First-principles data

Calculations on Zr5AlSn3 (P63/mcm) with r2SCAN meta-GGA yield an electronic DOS in a window of about ±0.4 eV centered on the Fermi energy of 0.618 states/eV per atom.
With GGA-PBEsol, we obtain for a neutral Se-on-Cr antisite in Cr3Se8 (R-3) (33-atom cell) an electronic DOS in a window of about ±0.4 eV centered on the Fermi energy of 0.298 states/eV per atom, a spin polarization near E_F of -38.14 %, a net spin magnetic moment per cell of 20 μB and a largest local magnetic moment (spin contribution) of 2.733 μB.
With HSE06 hybrid DFT, we obtain for the CaMgPt2Al(100) surface (I-4m2) (film 8.2 angstroms in thickness) (remark: doubtful) an electronic DOS in a window of about ±0.2 eV centered on the Fermi energy of 0.293 states/eV per atom.
Calculations on a (10-11)-oriented film of Al (roughly 11 Å in thickness, outermost Al sites occupied by Co) with optB86b-vdW yield a work function of 4.60 eV.
Calculations on Pb5Sn3S4Se4 (Pmm2) with rev-vdW-DF2 (remark: doubtful: it includes the strain energy of another functional's geometry) yield a ΔE_f of -0.56 eV/atom.
With LDA+U, we obtain for UOS (P4/nmm) a magnetic moment of 0.67 μB per atom.
Calculations on ScIrGa2 (Cmcm) with PET-MAD-S 1.6 (machine-learned potential) yield a ΔE_f of -0.83 eV/atom.
With PBEsol+DMFT, we obtain for a (10-10)-oriented film of Fe2Ge (approximately 11 Å thick) a largest screened d-shell local moment in the paramagnetic phase of 2.236 μB and a largest equal-time local magnetic moment of any d shell of 2.560 μB.
Calculations on a neutral Br vacancy defect (Vac_Br) (site 2 of 2) in CsCuBr3 (I4/mmm) (supercell size: 30 atoms, reference: pure elements) with GGA-PBEsol yield a formation energy E_f of 0.91 eV.
Experiment gives ZnTe (zincblende, F-43m) an electron affinity of 3.53 eV (300 K). Calculations on the ZnTe(100) surface (P42/mnm) (film 11.1 angstroms in thickness) with r2SCAN meta-GGA yield a conduction band minimum below the vacuum level of 3.37 eV.
Calculations on HfZrCoSi2 (C2/m) with GGA-PBEsol yield a θ_D from elastic constants of 470.1 K.
With GGA-PBEsol, we obtain for β-USi2 (P6/mmm) an electronic DOS in a window of about ±0.2 eV centered on the Fermi energy of 1.828 states/eV per atom, an average band velocity magnitude at E_F of 1.738 10⁵ m/s, a spin polarization near E_F of 43.44 % and a largest local magnetic moment (spin contribution) of 1.272 μB.
Calculations on a W-for-Ta substitution (W_Ta) in Ti3TaIn2C2 (P3m1) (1 out of 4) with optB86b-vdW yield an electronic DOS in a window of about ±0.4 eV centered on the Fermi energy of 0.374 states/eV per atom.
In the lab, Ni (Fm-3m) shows an ordered moment of 0.6 μB (for Ni, reduced to saturation at 0 K). Calculations on Ni with HISS yield an electronic DOS in a window of about ±0.4 eV centered on the Fermi energy of 0.645 states/eV per atom, a spin polarization near E_F of -78.51 % and a largest local magnetic moment (spin contribution) of 0.965 μB.
With r2SCAN+D3(BJ), we obtain for a Te-for-Se substitution (Te_Se) (site 1 of 4) in TiZr2TaSe8 (C2/m) (1 out of 16) an electronic DOS in a window of about ±0.4 eV centered on the Fermi energy of 0.356 states/eV per atom.
With GW (G0W0@r2SCAN), we obtain for a Ge-for-Si substitution (Ge_Si) (site 5 of 5) in ordered Sn0.5Si2.5N4 (Pm) (1 out of 10) a calculated largest spacing between adjacent energy levels near the Fermi level of 4.829 eV and a calculated energy separation between the highest filled and lowest empty states of 4.829 eV.
With GGA-PBEsol, we obtain for CsGaBr4 (Pnma) a volume of 37.5 Å³ per atom.
With r2SCAN meta-GGA, we obtain for a Pb-for-Bi substitution (Pb_Bi) in HfZrBi (Pnma) (1 out of 8) an electronic DOS in a window of about ±0.4 eV centered on the Fermi energy of 0.751 states/eV per atom.
Calculations on S substituting for Se (next to 1 Cr, 3 Na and 2 Sc) in Na2ScCrSe4 (P2/m) (1 in 16) with PBEsol+DMFT yield a largest screened d-shell local moment in the paramagnetic phase of 3.296 μB and a largest equal-time local magnetic moment of any d shell of 3.487 μB.
Calculations on Au2AgCuIn2 (P-4m2) with r2SCAN+SOC yield an electronic DOS in a window of about ±0.4 eV centered on the Fermi energy of 0.368 states/eV per atom.
With r2SCAN meta-GGA, we obtain for a sheet of HfTaSe2Te2 (Cm) (1 layer) an electronic DOS in a window of about ±0.2 eV centered on the Fermi energy of 0.446 states/eV per atom.
Calculations on a Bi-for-Si substitution (Bi_Si) (4-fold site) in SnSi3CGe3 (Amm2) (1 out of 12) with AM05 (remark: doubtful: it includes the strain energy of another functional's geometry) yield an energy of substitution of -0.18 eV.
With N12-SX, we obtain for Mg3WO6 (P21/c) a calculated band gap E_g of 4.99 eV.
Calculations on the MgPt2Si2(100) surface (C2/m) (film 9.9 angstroms in thickness) with r2SCAN meta-GGA yield an electronic DOS in a window of about ±0.2 eV centered on the Fermi energy of 0.259 states/eV per atom.